Simulation summary

AlB2-type zirconium boride by r²SCAN -> phonon-limited resistivity at 300 K 5.2 μΩ cm; vs experimental value: resistivity = 9 μΩ cm
yuanjiangite (AuSn), (11-20)-plane biaxial strain: +2% by PBEsol -> phonon-limited resistivity at 300 K 11.1 μΩ cm; vs experimental value: unstrained AuSn (nickel arsenide structure, P63/mmc): resistivity = 10 μΩ cm (298 K, approximate)
hcp Re (P63/mmc) by PBEsol -> phonon-limited resistivity at 300 K 12.5 μΩ cm; vs experimental value: resistivity = 18.9 μΩ cm (hexagonal, 273 K)
ZrHf₃N₄ (Pm-3m) by r²SCAN -> phonon-limited resistivity at 300 K 15.3 μΩ cm
rock-salt titanium monocarbide, shear strain of +3.38% between the [110] and [001] directions by r²SCAN -> phonon-limited resistivity at 300 K 12.3 μΩ cm; vs experimental value: unstrained TiC (Fm-3m): resistivity = 68 μΩ cm (295 K, handbook value)
fcc copper by PBEsol -> phonon-limited resistivity at 300 K 1.7 μΩ cm; vs experimental value: resistivity = 1.72 μΩ cm (fcc, 293 K)
epsilon-titanium dihydride, shear strain of +2.25% between the [001] and [110] directions by PBEsol -> phonon-limited resistivity at 300 K 23.5 μΩ cm; vs experimental value: unstrained TiH2 (Fm-3m): resistivity = 71 μΩ cm (polycrystal, 298 K, AC impedance at 10 Hz)
rock-salt GaTe (Fm-3m) by r²SCAN -> phonon-limited resistivity at 300 K 17.2 μΩ cm
fcc calcium metal, shear strain of +1.5% between the [001] and [110] directions by r²SCAN -> phonon-limited resistivity at 300 K 5.9 μΩ cm; vs experimental value: unstrained Ca (Fm-3m): resistivity = 3.6 μΩ cm (298 K, conductivity)
rock-salt ScAs (Fm-3m), +2.4% biaxial strain in the (001) plane by PBEsol -> phonon-limited resistivity at 300 K 17.0 μΩ cm; vs experimental value: unstrained ScAs (Fm-3m): resistivity = 219 μΩ cm (powder, 300 K, four-lead)
NbMo (P4/nmm), 4:4 superlattice by PBEsol -> phonon-limited resistivity at 300 K 7.3 μΩ cm
LuAu₂ (I4/mmm), lattice fixed to that of ScAu₂ by PBEsol -> phonon-limited resistivity at 300 K 6.6 μΩ cm
gold (Fm-3m), (110)-plane biaxial strain: +1.5% by r²SCAN -> phonon-limited resistivity at 300 K 3.1 μΩ cm; vs experimental value: unstrained Au (fcc, Fm-3m): resistivity = 2.3 μΩ cm (293 K)
MgAu (Pm-3m), lattice fixed to that of MgPd by PBEsol -> phonon-limited resistivity at 300 K 3.8 μΩ cm
C15 Laves phase TaV₂, at p = 6 GPa by PBEsol -> phonon-limited resistivity at 300 K 76.5 μΩ cm
RuAgRh₂ (P3m1) by PBEsol -> phonon-limited resistivity at 300 K 19.4 μΩ cm
NbTaC₂ (P4/nmm) by PBEsol -> phonon-limited resistivity at 300 K 17.8 μΩ cm
rock-salt hafnium monoboride (Fm-3m) by PBEsol -> phonon-limited resistivity at 300 K 8.5 μΩ cm
AlB2-type scandium diboride by PBEsol -> phonon-limited resistivity at 300 K 7.8 μΩ cm; vs experimental value: resistivity = 15 μΩ cm (295 K)
TaVN (P3m1) by PBEsol -> phonon-limited resistivity at 300 K 14.6 μΩ cm
AlB2-type TaB2 (P6/mmm), +3.6% shear strain between [1-100] and [0001] by PBEsol -> phonon-limited resistivity at 300 K 10.1 μΩ cm; vs experimental value: unstrained TaB2 (P6/mmm): resistivity = 14 μΩ cm
face-centered cubic palladium, (001)-plane biaxial strain: +1.5% by r²SCAN -> phonon-limited resistivity at 300 K 9.9 μΩ cm; vs experimental value: unstrained Pd (Fm-3m): resistivity = 10.8 μΩ cm (bulk value)
hcp magnesium metal, (0001)-plane biaxial strain: +1.5% by r²SCAN -> phonon-limited resistivity at 300 K 4.4 μΩ cm; vs experimental value: unstrained Mg (hcp, P63/mmc): resistivity = 4.45 μΩ cm (polycrystal, 293 K)
hexagonal nickel monosulfide, ε_[1-100] = -0.8%, uniaxial by PBEsol -> phonon-limited resistivity at 300 K 40.7 μΩ cm
rock-salt HfC (Fm-3m) by r²SCAN -> phonon-limited resistivity at 300 K 13.1 μΩ cm; vs experimental value: resistivity = 37 μΩ cm (cubic (A1))
TaNbMo₂ (Fm-3m), lattice fixed to that of TaWMo₂ by PBEsol -> phonon-limited resistivity at 300 K 3.8 μΩ cm
TiTaNb2C4 (I-4m2) by PBEsol -> phonon-limited resistivity at 300 K 18.4 μΩ cm
L12-ordered Au₃Ag by PBEsol -> phonon-limited resistivity at 300 K 3.0 μΩ cm
Hf₂Ge (I4/mcm) by PBEsol -> phonon-limited resistivity at 300 K 22.6 μΩ cm; vs experimental value: resistivity = 40 μΩ cm (polycrystal, 293 K, four-probe)
TiCoAg₂ (P4mm) by PBEsol -> phonon-limited resistivity at 300 K 39.2 μΩ cm
B2 ScMg by r²SCAN -> phonon-limited resistivity at 300 K 21.9 μΩ cm
elemental rubidium (Im-3m), (111) in-plane biaxial strain of +2.4%, no out-of-plane cell relaxation by r²SCAN -> phonon-limited resistivity at 300 K 6.7 μΩ cm; vs experimental value: unstrained Rb (bcc, Im-3m): resistivity = 12.5 μΩ cm (293 K)